DFT results

Compound, Space group, Case, expt., Method, Remark, Result
Ag2Cu3NiSn2, Amm2, -2% biaxial strain parallel to (001), -, PBEsol, -, lattice parameter along the a axis 4.282 angstrom; b-axis length 5.400 angstrom; cell length c 10.32 angstrom; density 9.773 g/cc; ⟨d_NN⟩ 2.629 angstrom; min. Ni–1NN distance 2.624 angstrom
Zr2Sn3Se10, C2/m, +3% biaxial strain parallel to (100), -, PBE+D3(BJ), -, lattice parameter along the a axis 13.42 angstrom; b-axis length 3.903 angstrom; cell length c 14.95 angstrom; density 5.657 g/cc; ⟨d_NN⟩ 2.725 angstrom; min. Se–1NN distance 2.701 angstrom
aluminum antimonide, -, two-dimensional crystal, -, PBEsol, -, lattice parameter along the a axis 3.333 angstrom; ⟨d_NN⟩ 2.797 angstrom; geometric thickness (center to center of the outermost atoms) 6.192 angstrom
NbVO5, Pnma, +1.2% biaxial strain parallel to (001), -, PBEsol, -, lattice parameter along the a axis 12.04 angstrom; b-axis length 5.619 angstrom; cell length c 6.877 angstrom; density 3.196 g/cc; ⟨d_NN⟩ 1.765 angstrom; min. V–1NN distance 1.693 angstrom
Zn3In2S6, P3m1, +2.25% uniaxial strain along [1-100], "unstrained Zn3In2S6 (P3m1): a = 3.87, c = 18.9 Å (X-ray diffraction); unstrained Zn3In2S6 (hexagonal): density = 4.23 g/cm³", r²SCAN+D3(BJ), -, lattice parameter along the a axis 3.914 angstrom; cell length c 18.00 angstrom; density 4.362 g/cc; ⟨d_NN⟩ 2.371 angstrom; min. In–1NN distance 2.441 angstrom; maximum first-shell In–neighbour separation r_max 2.710 angstrom
ordered NbS1.5Se0.5, P3m1, -, -, PBE+D3(BJ), -, lattice parameter along the a axis 3.330 angstrom; cell length c 11.70 angstrom; density 5.334 g/cc; ⟨d_NN⟩ 2.485 angstrom
ordered Zr0.25Ti0.75O2, Pm, -, -, PBEsol, -, lattice parameter along the a axis 6.039 angstrom; b-axis length 3.790 angstrom; cell length c 9.187 angstrom; density 2.865 g/cc; ⟨d_NN⟩ 1.857 angstrom; lattice angle β of the conventional cell 90.81 degrees
NbWAl10, R-3, -, -, r²SCAN, -, lattice parameter along the a axis 4.947 angstrom; cell length c 26.34 angstrom; density 4.876 g/cc; ⟨d_NN⟩ 2.711 angstrom; min. Al–1NN distance 2.704 angstrom; maximum first-shell Al–neighbour separation r_max 2.919 angstrom
ZrNbTa2Si2, Amm2, 6 GPa, -, r²SCAN, -, lattice parameter along the a axis 4.553 angstrom; b-axis length 3.575 angstrom; cell length c 12.23 angstrom; density 10.05 g/cc; ⟨d_NN⟩ 2.580 angstrom
ordered Sc0.5In0.5N, P-6m2, +3.6% axial strain in the [0001] direction, -, PBEsol, -, lattice parameter along the a axis 3.690 angstrom; cell length c 4.814 angstrom; density 5.493 g/cc; ⟨d_NN⟩ 2.131 angstrom; min. In–1NN distance 2.131 angstrom; maximum first-shell In–neighbour separation r_max 2.407 angstrom
HfZr2TiSi4, Pm, +1% axial strain in the [001] direction, -, PBE, -, lattice parameter along the a axis 6.876 angstrom; b-axis length 3.756 angstrom; cell length c 10.55 angstrom; density 6.350 g/cc; ⟨d_NN⟩ 2.578 angstrom; min. Hf–1NN distance 2.681 angstrom
Cs2Ge2Br3I3, Cm, -3.6% biaxial strain parallel to (001), -, PBEsol, -, lattice parameter along the a axis 7.839 angstrom; b-axis length 7.792 angstrom; cell length c 11.55 angstrom; density 4.856 g/cc; ⟨d_NN⟩ 2.910 angstrom; maximum first-shell I–neighbour separation r_max 2.791 angstrom
MoRe3, Pmm2, -, -, PBEsol, -, lattice parameter along the a axis 2.759 angstrom; b-axis length 4.487 angstrom; cell length c 4.777 angstrom; density 18.38 g/cc; ⟨d_NN⟩ 2.749 angstrom; smallest separation between any molybdenum atom and another atom 2.750 angstrom
hexagonal tantalum diboride, -, -, "a = 3.08, c = 3.27 Å (AlB2 type), density = 12.6 g/cm³ (298 K)", PBEsol, -, lattice parameter along the a axis 3.088 angstrom; cell length c 3.288 angstrom; density 12.39 g/cc; ⟨d_NN⟩ 1.997 angstrom
KLaAu4O8, I-4, +2% biaxial strain parallel to (001), -, PBEsol, -, lattice parameter along the a axis 6.334 angstrom; cell length c 10.03 angstrom; density 9.027 g/cc; ⟨d_NN⟩ 2.095 angstrom; min. O–1NN distance 2.002 angstrom; maximum first-shell O–neighbour separation r_max 2.014 angstrom
OsFeSb3As, Pm, -1.5% axial strain in the [010] direction, -, PBEsol, -, lattice parameter along the a axis 5.767 angstrom; b-axis length 3.072 angstrom; cell length c 6.436 angstrom; density 9.995 g/cc; ⟨d_NN⟩ 2.474 angstrom; min. As–1NN distance 2.377 angstrom
Y2Sc3InN6, Cm, -2.4% biaxial strain in the (001) plane, -, PBE, -, lattice parameter along the a axis 14.11 angstrom; b-axis length 3.236 angstrom; cell length c 6.709 angstrom; density 5.691 g/cc; ⟨d_NN⟩ 2.254 angstrom; min. Sc–1NN distance 2.228 angstrom
WMoS2Se2, P-6m2, +1.5% axial strain in the [1-100] direction, -, PBE+D3(BJ), -, lattice parameter along the a axis 3.245 angstrom; cell length c 12.43 angstrom; density 7.419 g/cc; ⟨d_NN⟩ 2.467 angstrom; min. Mo–1NN distance 2.514 angstrom; maximum first-shell Mo–neighbour separation r_max 2.524 angstrom
GaAlP2, R3m, -0.75% biaxial strain in the (11-20) plane, -, PBEsol, -, lattice parameter along the a axis 3.841 angstrom; cell length c 18.76 angstrom; density 3.279 g/cc; ⟨d_NN⟩ 2.350 angstrom; min. Ga–1NN distance 2.350 angstrom; maximum first-shell Ga–neighbour separation r_max 2.358 angstrom
InGaBi2, P4/mmm, -, -, PBE, -, lattice parameter along the a axis 4.033 angstrom; cell length c 6.933 angstrom; density 8.873 g/cc; ⟨d_NN⟩ 3.317 angstrom; min. Bi–1NN distance 3.296 angstrom; maximum first-shell Bi–neighbour separation r_max 4.033 angstrom
Co2RhNiP2, P-62m, +1% uniaxial strain along [0001], -, PBE, -, lattice parameter along the a axis 6.003 angstrom; cell length c 6.749 angstrom; density 8.075 g/cc; ⟨d_NN⟩ 2.270 angstrom; min. Rh–1NN distance 2.219 angstrom; maximum first-shell Rh–neighbour separation r_max 2.388 angstrom
ordered WSe0.25S1.75, Cm, -1% biaxial strain parallel to (100), -, r²SCAN+D3(BJ), -, lattice parameter along the a axis 25.69 angstrom; b-axis length 3.152 angstrom; cell length c 5.456 angstrom; density 7.990 g/cc; ⟨d_NN⟩ 2.407 angstrom; min. Se–1NN distance 2.516 angstrom
CsLiO, Cmcm, -, -, PBEsol, doubtful, lattice parameter along the a axis 5.309 angstrom
ThIr2Si2, P4/nmm, +1.5% biaxial strain parallel to (001), -, r²SCAN, -, lattice parameter along the a axis 4.240 angstrom; cell length c 9.789 angstrom; density 12.70 g/cc; ⟨d_NN⟩ 2.581 angstrom; min. Si–1NN distance 2.405 angstrom; maximum first-shell Si–neighbour separation r_max 2.474 angstrom
BiRuO3, R3c, -, -, PBEsol, -, lattice parameter along the a axis 5.734 angstrom; cell length c 12.41 angstrom; density 10.09 g/cc; ⟨d_NN⟩ 2.098 angstrom
NdFe12B6, R-3m, -, "a = 9.586, c = 7.551 Å (SrNi12B6 type, 298 K, metastable, impurity phases present)", PBE, -, lattice parameter along the a axis 9.588 angstrom; cell length c 7.455 angstrom
Mo3FeN4, P2/m, +3% axial strain in the [010] direction, -, PBE, -, lattice parameter along the a axis 4.898 angstrom; b-axis length 2.930 angstrom; cell length c 5.552 angstrom; density 8.333 g/cc; ⟨d_NN⟩ 2.127 angstrom; min. N–1NN distance 2.115 angstrom
SnGeO4, Cmmm, -, -, PBE, -, lattice parameter along the a axis 6.527 angstrom; b-axis length 6.645 angstrom; cell length c 3.087 angstrom; density 6.334 g/cc; ⟨d_NN⟩ 1.952 angstrom; min. Ge–1NN distance 1.909 angstrom
ordered Cd0.8Zn0.2O, R-3m, +1.6% biaxial strain parallel to (0001), -, PBEsol, -, lattice parameter along the a axis 3.312 angstrom; cell length c 39.60 angstrom; density 7.882 g/cc; ⟨d_NN⟩ 2.308 angstrom; min. Zn–1NN distance 2.211 angstrom; maximum first-shell Zn–neighbour separation r_max 2.211 angstrom
Cd5ZnO6, P-3m1, -, -, PBEsol, -, lattice parameter along the a axis 3.267 angstrom; cell length c 16.13 angstrom; density 8.056 g/cc; ⟨d_NN⟩ 2.303 angstrom; min. Zn–1NN distance 2.196 angstrom; maximum first-shell Zn–neighbour separation r_max 2.196 angstrom
ordered SnS1.75Se0.25, Cm, -1.5% biaxial strain parallel to (100), -, PBE+D3(BJ), -, lattice parameter along the a axis 13.40 angstrom; b-axis length 3.635 angstrom; cell length c 12.58 angstrom; density 4.777 g/cc; ⟨d_NN⟩ 2.576 angstrom; min. Se–1NN distance 2.680 angstrom
bismuth tantalate, P-1, 5 GPa, "BiTaO4 (P-1): a = 5.588 Å (neutron powder diffraction, on the paper's own axes); BiTaO4 (phase not stated) at ambient pressure: density = 9.149 g/cm³ (from XRD lattice parameters)", PBEsol, -, lattice parameter along the a axis 5.493 angstrom; b-axis length 7.547 angstrom; cell length c 7.655 angstrom; density 9.735 g/cc; ⟨d_NN⟩ 1.998 angstrom; average distance from the Ta site to its 6 nearest neighbors 1.978 angstrom